DFT results

Task: estimate the HSE06 result for Ga4BAs5 (R3m) (uniaxial [11-20] strain of -1%).
Answer: volume per atom 20.9 A^3/atom

Task: estimate the HSE06 result for RbBeP (P-6m2).
Answer: volume per atom 22.3 A^3/atom

Q: What does PBEsol give for ordered ScSe0.5S0.5 (P63/mmc)?
A: The volume per atom is 18.2 A^3/atom.

Q: What does LAK give for LaYGe2 (Amm2)?
A: The volume per atom is 25.9 A^3/atom.

Q: What does LDA give for MgZn4SeTe4 (Imm2) (-2.4% uniaxial strain along [001])?
A: The volume per atom is 27.0 A^3/atom.

Task: estimate the vdW-DF result for Cu2SiS3 (Cmc21) ((001) plane strained biaxially by -3%).
Answer: volume per atom 18.6 A^3/atom

Task: estimate the TM result for HfIr2In (Fm-3m).
Answer: volume per atom 16.8 A^3/atom

Q: What does HSE06 give for zircon-type BiVO4?
A: The volume per atom is 14.3 A^3/atom.
When BiVO4 (I41/amd) is measured, the volume is 14.63 Å³/atom (diffraction).

Task: estimate the PET-MAD-S 1.6+D3(BJ) (machine-learned potential) result for Sc2AlN3 (Immm) (uniaxial [001] strain of -1.5%).
Answer: volume per atom 10.1 A^3/atom

Q: What does MEAM (force field) give for MnFe2Ni3 (P2/m)?
A: The volume per atom is 11.6 A^3/atom.

Q: What does PET-OMat-S (machine-learned potential) give for Pd5AgSi (P4/mmm)?
A: The volume per atom is 15.8 A^3/atom.

Q: What does rMS-RPBEl give for NaZr2BiTe2 (R-3m) (at 4.5 GPa)?
A: The volume per atom is 26.1 A^3/atom.

Q: What does rVV10 give for Mo2Si (I4/mmm)?
A: The volume per atom is 14.9 A^3/atom.

Q: What does PET-OMAD-S (machine-learned potential) give for SrMg2ZnGa (I4mm)?
A: The volume per atom is 23.5 A^3/atom.

Task: estimate the PBEsol result for VNiSi (Imma).
Answer: volume per atom 11.5 A^3/atom

Task: estimate the r2SCAN result for TaNb3BC3 (Cm).
Answer: volume per atom 11.0 A^3/atom